## PbMn2S6 [P-31m]
PBEsol results
remark: not the ground state; without LO-TO splitting
highest phonon wavenumber at q = 0 (without LO–TO splitting): 343 cm^-1

## alpha-trizinc diphosphide [P4_2/nmc], -2.4% [001] uniaxial strain
r2SCAN results
volume: 18.1 Å^3/atom
experiment: unstrained Zn3P2 (P42/nmc): volume 18.59 Å³/atom (diffraction)

## tungsten diarsenide [Cmc2_1], -0.5% [001] uniaxial strain
PBEsol results
volume: 16.8 Å^3/atom

## 1T-palladium diselenide, +1% [1-100] uniaxial strain
WC results
volume: 19.8 Å^3/atom
experiment: unstrained PdSe2 (Pbca): volume 21.20 Å³/atom (diffraction)

## Ba3P2O2S6 [P-3m1]
MACE-MPA-0 (machine-learned potential) results
elastic constant C44: 14.92 GPa
polycrystalline Poisson's ratio ν (Hill average): 0.358
longitudinal sound velocity vl (polycrystalline): 3.703 km s⁻¹
speed of sound (shear waves, polycrystal): 1.740 km s⁻¹
ΘD (elastic): 198.0 K

## K6ZnCdH10 [I-42m], +2% biaxial strain in the (001) plane, other dimensions held
rSCAN results
theoretical Eg (direct): 4.045 eV

## Fe3Pd [Immm]
LDA results
magnetization M: 2.10 Bohr magnetons per atom

## Fe2CoMn3 [P2/m], pressurized to 4 GPa
HSE06 results
density of states within about 0.4 eV of the Fermi energy: 0.441 states/eV per atom
maximum local spin moment: 3.432 μ_B

## TaTiNbW4Cr [Cm]
AM05 results
theoretical band-gap energy: 0.00 eV

## La2ScAlO6 [I4/m]
MACE-MPA-0 (machine-learned potential) results
ΔHf: -3.55 eV/atom

## Cs4Ag2PBi [Amm2]
r2SCAN results
volume: 40.0 Å^3/atom

## Cu6Ga2BiSb [P-6m2]
r2SCAN results
remark: doubtful
density of states within about 0.2 eV of the Fermi energy: 0.400 states/eV per atom

## ZnZr4In5 [P4/mmm]
MACE-MPA-0 (machine-learned potential) results
remark: doubtful: it relaxed to a cell whose proportions differ from the given one's by over 8%
volume: 21.7 Å^3/atom

## CsCl-type CoSi [Pm-3m]
HSEsol results
magnetization M: 0.47 Bohr magnetons per atom

## CaAgZnSi2 [C2]
PBEsol results
ΔHf: -0.36 eV/atom

## K2MnS2 [Ibam], -1.5% uniaxial strain along [100]
PBEsol results
volume: 26.1 Å^3/atom
experiment: unstrained K2MnS2 (Ibam): volume 27.06 Å³/atom (diffraction)

## Pd2Cu2Ag3 [Cm], (010) plane strained biaxially by +3%
PBEsol results
density of states within about 0.2 eV of the Fermi energy: 0.308 states/eV per atom
strain energy Es: 4.510 meV per atom
half-trace of the in-plane stress tensor (compression negative): 1.231 GPa

## Cd4Zn2S3Te3 [Cm]
HSE06 results
a: 22.78 Å
b: 4.254 Å
unit-cell parameter c: 6.926 Å
calculated density: 5.243 g/cm^3
nearest-neighbor distance averaged over all atoms: 2.545 Å
β (conventional cell): 90.12 degrees

## CaAuAg3 [I4mm], lattice parameters set to CaAuCd3 values
SOGGA results
density of states within about 0.2 eV of the Fermi energy: 0.404 states/eV per atom

## Zr3VSe8 [R-3m]
r2SCAN+rVV10 results
ΔHf: -1.34 eV/atom

## Ba2AsBr [R-3m]
SevenNet-l3i5 (machine-learned potential) results
elastic constant C44: 10.24 GPa
polycrystalline Poisson's ratio ν (Hill average): 0.294
longitudinal sound velocity vl (polycrystalline): 2.520 km s⁻¹
speed of sound (shear waves, polycrystal): 1.360 km s⁻¹
ΘD (elastic): 133.1 K

## PtS [P42/m], -2% biaxial strain in the (100) plane
PBEsol results
remark: doubtful: the gap is so narrow that the bands may be crossed or inverted
theoretical band-gap energy: 0.13 eV
experiment: PtS (tetragonal, B17, P42/mmc): band gap 0.64 eV (polycrystal, thermal gap, p-type)

## HfTa6P4 [P-6m2]
r2SCAN results
ΔHf: -0.78 eV/atom

## FeGa2Al6 [P-62m]
PBEsol results
remark: without LO-TO splitting
highest phonon wavenumber at q = 0 (without LO–TO splitting): 324 cm^-1

## carbon diselenide [Cmce]
r2SCAN+rVV10 results
theoretical Eg (direct): 2.698 eV

## P2S2Se [Immm]
MS-B86bl results
volume: 18.6 Å^3/atom

## Ba2SrY3Ag3Al3 [Imm2], lattice parameters set to Ba2SrY3Ag3In3 values
r2SCAN results
density of states within about 0.4 eV of the Fermi energy: 0.687 states/eV per atom

## Hf2SnV2Te10 [P-3m1]
rVV10 results
elastic constant C13: 16.49 GPa
elastic constant C33: 43.71 GPa
elastic constant C44: 9.49 GPa
maximum local spin moment: 1.568 μ_B
polycrystalline Poisson's ratio ν (Hill average): 0.332

## TaNb2VN4 [Pmm2]
r2SCAN results
volume: 10.3 Å^3/atom

## Au6InSn [Cmmm]
PBEsol results
density of states within about 0.4 eV of the Fermi energy: 0.339 states/eV per atom
total energy with respect to the I4/mmm-ordered phase: 1.711 meV per atom

## PbHgSe2 [P-3m1]
r2SCAN results
volume: 26.9 Å^3/atom

## Mn4Hg2SeTe5 [Cm]
MACE-MPA-0 (machine-learned potential) results
lowest ω_opt(Γ) (< 0 if imaginary): 23.12 cm^-1